Simulation summary

Al$_{2}$InAs$_{3}$ (P3m1) was studied in PET-OMat-S (machine-learned potential), where its enthalpy of formation equals -0.37 eV per atom.
Within PBE, the (001) surface plane of Nb$_{4}$TaN$_{5}$ (I4/m) (8.7 Å thick) (remark: doubtful) is found to have a D(E) averaged from about 0.2 eV below to about 0.2 eV above E$_{F}$ of 0.486 states/eV per atom.
Within PBE, Y4O4Br3Cl (I4mm) is found to have an enthalpy of formation of -3.01 eV per atom.
A Hf dopant on a Mg site in C15 Zn$_{2}$Mg (Fd-3m) (site fraction 1/8) was studied in r2SCAN, where its a equals 7.277 Å, its avg. dopant–NN distance (16 neighbors) equals 3.014 Å and its atomic volume change ΔΩ/Ω$_{0}$ equals 0.127 %.
Within PBEsol, a neutral H interstitial in CuCrS2 (R3m) (28-atom cell, from the pure elements) is found to have a formation energy E$_{f}$ of 0.74 eV.
Within r2SCAN+rVV10, the (11-20) surface plane of Zr$_{2}$CS MAX phase (8.6 Å thick) is found to have a workfunction of 3.23 eV.
Within rev-vdW-DF2, cubic perovskite SnPbO$_{3}$ (Pm-3m) is found to have a computed width of the largest electronic gap close to E$_{F}$ of 1.402 eV and a computed energy gap between occupied and unoccupied states of 1.402 eV. Measurements on SnPbO3 (Fd-3m) find a band gap of 2.8 eV (powder, UV-vis diffuse reflectance).
Within vdW-DF-C09, MoZr$_{3}$N$_{4}$ (P-6m2) is found to have a D(E) averaged from about 0.4 eV below to about 0.4 eV above E$_{F}$ of 0.535 states/eV per atom.
A neutral Sn vacancy in SnBr2 (Pnma) (24-atom cell, Br-rich) was studied in MACE-MPA-0 (machine-learned potential) (remark: doubtful: it includes the strain energy of another functional's geometry), where its formation energy E$_{f}$ equals -0.39 eV.
Within PBE, a C dopant on a N site (next to 6 In) in In$_{3}$YN$_{4}$ (Pm-3m) (doped with 6.25% carbon) is found to have a D(E) averaged from about 0.4 eV below to about 0.4 eV above E$_{F}$ of 0.188 states/eV per atom.
Within PBEsol, the (101) surface plane of body-centered tetragonal In (8.1 Å thick) is found to have a workfunction of 3.95 eV. Experiment gives In (I4/mmm) a work function of 4 eV.
A two-dimensional (2D) nanosheet of SnPb$_{3}$O$_{4}$ (Pm) (1L) was studied in vdW-DF-C09 (remark: doubtful), where its CBM depth below vacuum equals 2.56 eV.
Within HSE06@PBE, a two-dimensional (2D) nanosheet of Si$_{3}$H is found to have a computed band gap of 1.49 eV.
Within PET-OMAD-S (machine-learned potential), Cd3Zn2S3Se2 (R3m) is found to have a K$_{0}$ of 61 GPa.
Within LDA, Si-II is found to have a D(E) averaged from about 0.2 eV below to about 0.2 eV above E$_{F}$ of 0.353 states/eV per atom and an average v$_{F}$ of 12.61 10⁵ m/s.
Neutral Si on the Sn site in SnSi$_{7}$ (P-43m) (silicon-rich, 32 atoms/cell) was studied in MACE-MPA-0 (machine-learned potential), where its formation energy E$_{f}$ equals 0.01 eV.